{"formula": "orthorhombic PbHg₂STe₂", "sg": "Imm2, no. 44", "xc": "HSE06", "calculated smallest direct gap [eV]": 1.208}
{"formula": "hexagonal Ta₄SiC₂P", "sg": "P6̄m2, no. 187", "xc": "LDA", "remark": "doubtful: it includes the strain energy of another functional's geometry", "formation energy [eV/atom]": -0.73}
{"formula": "monoclinic Mg₂Cd₄Se₂S₃Te", "sg": "Cm, no. 8", "case": "+3.6% shear strain between [100] and [010]", "xc": "r2SCAN", "mean electron effective mass [m_e]": 0.16}
{"formula": "tetragonal Li₄OBr₂", "sg": "I4/mmm, no. 139", "xc": "HSE06", "lattice constant a [Å]": 3.906, "lattice constant c [Å]": 13.74, "density [g/cm³]": 3.225, "mean distance to the nearest neighbour [Å]": 2.156, "shortest distance from Li to its first shell of neighbours [Å]": 1.883, "longest distance from Li to its first shell of neighbours [Å]": 1.953}
{"formula": "Hf2TiSSe5", "sg": "P3m1", "case": "+1.5% biaxial strain in the (0001) plane", "xc": "rev-vdW-DF2", "volume [Å³/atom]": 23.8}
{"formula": "tetragonal SrCu₂SiS₄", "sg": "I4̄, no. 82", "xc": "r2SCAN", "density [g/cm³]": 3.628, "mean distance to the nearest neighbour [Å]": 2.287, "expt.": "SrCu2SiS4 (phase not stated): density 3.825 g/cm³ (X-ray density, trigonal)"}
{"formula": "orthorhombic BaPb₄Se₅", "sg": "Immm, no. 71", "xc": "HSE06", "formation energy [eV/atom]": -0.94}
{"formula": "tetragonal Y₅NiS₄", "sg": "I4/m, no. 87", "xc": "PBEsol", "elastic constant C33 [GPa]": 192.3, "elastic constant C44 [GPa]": 35.91, "Poisson's ratio (Hill average)": 0.275, "longitudinal speed of sound in a polycrystal [km/s]": 5.606, "transverse speed of sound in a polycrystal [km/s]": 3.124, "elastic Debye temperature [K]": 378.1}
{"formula": "monoclinic P₂S₃", "sg": "P2₁/c, no. 14", "xc": "HSE06+D3(BJ)", "calculated smallest direct gap [eV]": 3.219}
{"formula": "Pb2SnS3", "sg": "Pmmn", "xc": "PBEsol", "reflectance at 589 nm [%]": 50.29, "refractive index at 589 nm": 4.984, "extinction coefficient at 589 nm": 2.073, "refractive index at 193 nm": 1.001, "extinction coefficient at 193 nm": 1.609}
{"formula": "Ti2V2CN3", "sg": "Cmmm", "case": "+1.2% uniaxial strain along [001]", "xc": "PBEsol", "volume [Å³/atom]": 9.1}
{"formula": "ordered GaTe₀.₂₅Se₀.₂₅S₀.₅", "case": "two-dimensional structure, +1.5% uniaxial strain along a shortest lattice vector, other dimensions held", "xc": "PBEsol", "calculated smallest direct gap [eV]": 1.539}
{"formula": "rhombohedral Be₂HgZn₂Se₅", "sg": "R3m, no. 160", "xc": "r2SCAN", "formation energy [eV/atom]": -0.68}
{"formula": "monoclinic C", "sg": "C2/m, no. 12", "case": "+0.5% uniaxial strain along [100]", "xc": "r2SCAN", "lattice constant a [Å]": 7.080, "lattice constant b [Å]": 2.514, "lattice constant c [Å]": 4.282, "density [g/cm³]": 3.258, "mean distance to the nearest neighbour [Å]": 1.525, "shortest distance from C to its first shell of neighbours [Å]": 1.519, "expt.": "unstrained C (phase not stated): density 3.5 g/cm³ (293 K, higher of two allotrope values)"}
{"formula": "cubic Sr₃WO₆", "sg": "Fm3̄m, no. 225", "case": "on the lattice of Ba3WO6", "xc": "HSE06@PBE", "calculated smallest direct gap [eV]": 4.394}
{"formula": "rhombohedral BaB₂GeO₆", "sg": "R3̄, no. 148", "xc": "r2SCAN", "remark": "doubtful", "hole mass (harmonic mean over directions) [m_e]": 2.285}
{"formula": "chalcopyrite CuAlTe₂", "case": "+1.5% biaxial strain in the (001) plane", "xc": "HSE06", "strain normal to the (001) plane [%]": -1.672}
{"formula": "cubic Ta₂Co₆B", "sg": "Fm3̄m, no. 225", "case": "no spin", "xc": "PBEsol", "density of states within about 0.2 eV of the Fermi level [states/eV per atom]": 0.772, "energy relative to the ferromagnetic start [meV per Co atom]": 1.41}
{"formula": "triclinic C₆Al₂Cl₁₀N₂S₄", "sg": "P1̄, no. 2", "xc": "r2SCAN+D3(BJ)", "volume [Å³/atom]": 21.8, "expt.": "volume 22.63 Å³/atom (293 K, diffraction)"}
{"formula": "trigonal RuCo₂NiAl₂", "sg": "P3m1, no. 156", "case": "at 5 GPa", "xc": "HSE06", "volume [Å³/atom]": 11.9}
{"formula": "SrPt4Sn", "sg": "F-43m", "case": "on the lattice of SrAu4Sn", "xc": "HSE06", "density of states within about 0.2 eV of the Fermi level [states/eV per atom]": 0.472}
{"formula": "Ir2PbGa2", "sg": "P63/mmc", "xc": "PBEsol", "volume [Å³/atom]": 18.4}
{"formula": "PdInSn4", "sg": "P4/mmm", "xc": "PET-OMAD-S (machine-learned potential)", "formation energy [eV/atom]": -0.18}
{"formula": "BiVSe4", "sg": "Pnna", "xc": "PBEsol", "density [g/cm³]": 6.809, "mean distance to the nearest neighbour [Å]": 2.507, "lattice constant a [Å]": 7.184, "lattice constant b [Å]": 14.76, "lattice constant c [Å]": 5.297, "mean distance from the V site to its 6 nearest neighbours [Å]": 2.456}
{"formula": "trigonal Hf₃Zr₂NbN₆", "sg": "P3m1, no. 156", "xc": "PBEsol+DMFT", "largest lasting moment of a d shell in the paramagnet [μB]": 0.059, "largest instantaneous moment of a d shell [μB]": 1.581, "mass enhancement of the quasiparticles": 1.011}
{"formula": "orthorhombic Fe₄PtPdNi₂", "sg": "Cmmm, no. 65", "case": "at 5 GPa", "xc": "r2SCAN+rVV10", "density of states within about 0.2 eV of the Fermi level [states/eV per atom]": 0.595, "spin polarisation near the Fermi level [%]": -52.97, "largest spin moment on one atom [μB]": 3.071, "orbital moment of the most magnetic element [μB]": 0.051}
{"formula": "tetragonal Pd₅ZnBi", "sg": "P4/mmm, no. 123", "xc": "LDA", "remark": "doubtful: it includes the strain energy of another functional's geometry", "formation energy [eV/atom]": -0.23}
{"formula": "half-Heusler YNiBi", "sg": "F-43m", "case": "+2% biaxial strain in the (001) plane", "xc": "PBEsol", "remark": "without LO-TO splitting", "highest zone-center phonon frequency [cm-1]": 181}
{"formula": "antiperovskite Sr₃SnO", "xc": "LDA", "shear modulus (Hill average) [GPa]": 43.52, "Young's modulus (Hill average) [GPa]": 103.6, "elastic constant C11 [GPa]": 111.7, "elastic constant C12 [GPa]": 27.78, "elastic constant C44 [GPa]": 44.58, "Poisson's ratio (Hill average)": 0.190}
{"formula": "tetragonal Rb₃RhO₄", "sg": "I4/mmm, no. 139", "xc": "PBEsol", "volume [Å³/atom]": 19.2}
{"formula": "monoclinic ordered GeSe₀.₇₅Te₀.₂₅", "sg": "Pm, no. 6", "case": "+1.6% uniaxial strain along [010]", "xc": "r2SCAN+rVV10", "lattice constant a [Å]": 4.510, "lattice constant b [Å]": 3.951, "lattice constant c [Å]": 11.16, "density [g/cm³]": 5.469, "mean distance to the nearest neighbour [Å]": 2.571, "shortest distance from Se to its first shell of neighbours [Å]": 2.531}
{"formula": "orthorhombic MgP₂", "sg": "Cmce, no. 64", "xc": "LAK", "mean electron effective mass [m_e]": 0.22}